[PBEsol] HfO2: monoclinic HfO2 with 1 F, 1 La and 1 O added, and 1 Hf removed, in charge state −2, structure 5576ba: energy from the start = 0.40 eV
[r²SCAN+D4] PaTe2 [P-3m1]: volume = 38.2 Å³ per atom
[r²SCAN] 4H-SiC grown at T = 1800 °C with anion share 0.8 and doped with Al to 10^19.5 cm^-3: log10 of the holes per cm³ = 18.75, acceptor level = 0.160 eV, log10 of the compensating charge per cm³ = 13.92, supersaturation = -0.629 eV
[r²SCAN+rVV10] WTc2Ga [Fm-3m]: volume = 14.5 Å³ per atom
[r²SCAN+rVV10] Hf2Ag(0 0 1) slab [I4/mmm]: work function = 4.27 eV
[PBEsol] LaPdAs [P63/mmc]: formation energy = -1.26 eV per atom
[PBE] Ba(OH)2 [C2], compare: structure: band gap in PBE = 4.17 eV
[HSE06+D3] HgSeSO7 [P21/c]: magnetic moment = 0.00 μB per atom
[RPBE against the same structure] YIr2Si2 [P4/nmm], compare: structure: energy in RPBE above the lower structure in its try's report = 20 meV per atom
[r²SCAN+rVV10] BaMg2P2(01-11) slab [P-3m1]: surface energy = 0.63 J/m²
[r²SCAN+rVV10] RbNaRu3As3 [P4mm]: volume = 21.1 Å³ per atom
[r²SCAN+U] rutile FeO2: shear modulus = 68 GPa, Young's modulus = 177 GPa
[r2SCAN] Cs2NiF6 [Fm-3m]: density = 4.14 g/cm³, energy above competing phases = -119 meV/atom, cohesive energy = 3.76 eV/atom
[r2SCAN] Th2N2SeBr [Cmce]: calculated least direct gap = 1.59 eV
[r²SCAN+rVV10] AgNbS2 [P63/mmc]: magnetic moment = 0.00 μB per atom
[r²SCAN+rVV10] BaPtP [P213]: calculated band gap = 0.00 eV; vs lab value: band gap 0 eV (a metal, no gap)